Q: What does GGA-PBEsol give for HfZrO4 in Pmmn (+1.6% uniaxial strain along [100], other dimensions held) (remark: doubtful)?
A: The hole effective mass (harmonic mean over directions) is 1.540 mₑ.

Task: estimate the r²SCAN result for cubic gallium monophosphide.
Answer: cell volume per atom 20.3 Å³/atom
When it is measured, the volume is 20.24 Å³/atom (diffraction).

Q: What does GGA-PBEsol give for a 2D form of VNbS4?
A: The DOS within ~0.2 eV of E_F is 0.860 states/eV per atom.

Task: estimate the r²SCAN result for Cd3ZnSe2Te2 in P3m1.
Answer: hole effective mass (harmonic mean over directions) 0.254 mₑ, Hill shear modulus 14.88 GPa, modulus of elasticity (Hill average) 40.28 GPa, c11 63.80 GPa and c12 36.12 GPa

Task: estimate the CHGNet 0.3.0 (machine-learned potential) result for PdNiGeSi in P21/m (remark: doubtful: it relaxed to a cell whose proportions differ from the given one's by over 8%).
Answer: cell volume per atom 14.7 Å³/atom

Q: What does RPBE give for TiNbN2 in P4/mmm (on the lattice of ZrNbN2) (remark: doubtful)?
A: The mean Fermi speed is 6.326 10⁵ m/s.

Task: estimate the WC result for La4Mn3FeSi4 in Pmm2 (remark: doubtful: it includes the strain energy of another functional's geometry).
Answer: formation energy from the elements -0.52 eV per atom

Q: What does GGA-PBE give for B4NP2As in Amm2?
A: The formation energy from the elements is -0.12 eV per atom.

Q: What does GGA-PBEsol give for VGe3 in Pm-3n?
A: The unit-cell edge length a is 5.019 Å, the mass density is 7.061 g/cc and the mean nearest-neighbour distance is 2.584 Å.

Q: What does GGA-PBE give for CsCaBr2I in Pmma?
A: The bulk modulus B is 18 GPa.

Task: estimate the GGA-PBEsol result for MgPb2S3 in Pmn21.
Answer: mass density 6.197 g/cc, mean nearest-neighbour distance 2.661 Å, unit-cell edge length a 4.107 Å, lattice constant b 16.76 Å, c 4.163 Å and mean distance d_avg of the 4 nearest atoms from the Pb site 2.892 Å

Q: What does PBE+D3(BJ) give for copper dichloride in P4/mmm?
A: The unit-cell edge length a is 4.494 Å, the c is 3.710 Å, the mass density is 2.980 g/cc, the mean nearest-neighbour distance is 2.247 Å and the shortest interatomic distance involving Cu is 2.247 Å.
Experiment gives CuCl2 (C2/m) a density of 3386 kg/m³ (298 K).

Q: What does GGA-PBE give for GeCo in Pm-3m?
A: The net magnetization is 0.42 μ_B/atom.

Task: estimate the r2SCAN+SOC result for wurtzite indium monoantimonide (input geometry: Cmc2_1, No. 36) (remark: doubtful).
Answer: c44 16.99 GPa, Poisson's ratio (Voigt–Reuss–Hill average) 0.290, H_V (empirical estimate) 3.195 GPa, longitudinal sound speed in the polycrystalline material 3.581 km s⁻¹, transverse acoustic velocity v_T in polycrystalline form 1.948 km s⁻¹ and θ_D^el 197.4 K
When InSb (F-43m) is measured, the longitudinal speed of sound is 3.4 km/s, the transverse speed of sound is 1.91 km/s (293 K) and the Debye temperature is 202 K. When InSb (sphalerite, F-43m) is measured, the Poisson's ratio is 0.27. When InSb (zincblende, F-43m) is measured, the Knoop hardness is 223 kgf/mm² (300 K).

Task: estimate the PBEsol0 result for Sc3GaO6 in R3.
Answer: calculated minimum direct band gap 6.978 eV

Task: estimate the r²SCAN result for Au2In in P63/mmc.
Answer: DOS within ~0.2 eV of E_F 0.254 states/eV per atom

Q: What does SevenNet-l3i5+D3(BJ) (machine-learned potential) give for InGaSb2 in P3m1?
A: The bulk modulus B is 40 GPa.

Task: estimate the GGA-PBE result for Hf4Ti3C3N4 in I4mm (lattice fixed to that of Hf4Zr3C3N4).
Answer: calculated bandgap 0.00 eV

Q: What does GGA-PBE give for TiS in Cmcm?
A: The formation energy from the elements is -1.43 eV per atom.
When TiS (NiAs type, P63/mmc) is measured, the formation enthalpy is -1.4093 eV/atom (298 K).

Q: What does r²SCAN give for KLaZrTiO6 in P2/m?
A: The formation energy from the elements is -3.37 eV per atom.

Task: estimate the GGA-PBE result for PtPdSi in F-43m (uniaxial [001] strain of -3%) (remark: without LO-TO splitting).
Answer: highest Γ-point phonon frequency 319 cm-1

Q: What does SevenNet-0 (machine-learned potential) give for KSrTiBiO6 in F-43m?
A: The c11 is 248.7 GPa, the c12 is 67.88 GPa and the c44 is -4.51 GPa.

Q: What does rev-vdW-DF2 give for WMoTe4 in P-6m2 (remark: doubtful)?
A: The hole effective mass (harmonic mean over directions) is 1.427 mₑ.

Task: estimate the HSE result for MgCr2O4 in I41/amd (+3% biaxial strain in the (001) plane).
Answer: calculated minimum direct band gap 4.404 eV and maximum spin magnetic moment on a single atom 2.867 μ_B
As measured, MgCr2O4 (Fd-3m) has a band gap of 3.1 eV (nanostructure). As measured, unstrained MgCr2O4 (I41/amd) has an ordered moment of 1.63 μB (for Cr, neutron powder diffraction).

Task: estimate the mBJ result for Mg5S2Se2Te in I-4m2.
Answer: calculated bandgap 3.03 eV

Task: estimate the EAM (force field) result for PtAgCuNi in Pmmm.
Answer: cell volume per atom 13.4 Å³/atom

Task: estimate the SevenNet-l3i5 (machine-learned potential) result for zinc monoselenide in P63/mmc.
Answer: formation energy from the elements -0.41 eV per atom
Experimentally, ZnSe (F-43m) has a formation enthalpy of -159.1 kJ/mol (298 K).

Task: estimate the HSE06@PBE result for In2ClBr in P4/mmm.
Answer: calculated minimum direct band gap 1.700 eV

Task: estimate the EAM (force field) result for Fe6CoNi5 in P4/mmm.
Answer: cell volume per atom 11.3 Å³/atom

Q: What does GGA-PBE give for Mn6ZnPbC2 in P4/mmm (lattice fixed to that of Mn6ZnGaC2)?
A: The net magnetization is 0.81 μ_B/atom.

Task: estimate the PBE+D3(BJ) result for HfSnSe4 in P3m1 (at 1.5 GPa).
Answer: cell volume per atom 24.2 Å³/atom

Q: What does GGA-PBEsol give for Mg2CaHgTe4 in R3m (remark: doubtful)?
A: The DOS within ~0.2 eV of E_F is 0.161 states/eV per atom.